NH4At (P-43m), O_N center, 1 of 8 replaced by r2SCAN+rVV10 (remark: doubtful) → total spin moment ms of the cell 0.481 Bohr magnetons, largest atomic spin magnetic moment 0.032 Bohr magnetons
InGa3As2Sb2 (C2), In_As[0] center, calculated in a cell of 32 atoms by optB88-vdW → calculated highest occupied to lowest unoccupied eigenvalue gap 0.000 eV
PbCdSnTe3 (Imm2), (010) surface, 9.4 Å film by BEEF-vdW → calculated band-gap energy 0.20 eV
Sr2Fe3O3Se2 (Pbam) by WC → density of states within about 0.4 eV of the Fermi energy 0.517 states/eV per atom, degree of spin polarisation around EF -66.58 %, largest atomic spin magnetic moment 3.453 Bohr magnetons [experimental value: ordered moment 3.31 μB (for Fe, 20 K, neutron powder diffraction)]
CdIn4As4Se (R3m), (11-20) surface, 8.6 Å film by SOGGA → valence band maximum below the vacuum level 4.96 eV
Ru2PtNi (R3m), (11-20) face, slab thickness = 8.0 Å by r2SCAN meta-GGA → E_vac − EF 4.72 eV
Y2In4O9 (Cm) by TM (remark: doubtful: it includes the strain energy of another functional's geometry) → formation energy per atom -2.35 eV atom⁻¹
Mn4CoPt3 (Pmmm) by DFT (PBEsol) → magnetic moment per atom 2.20 μ_B/atom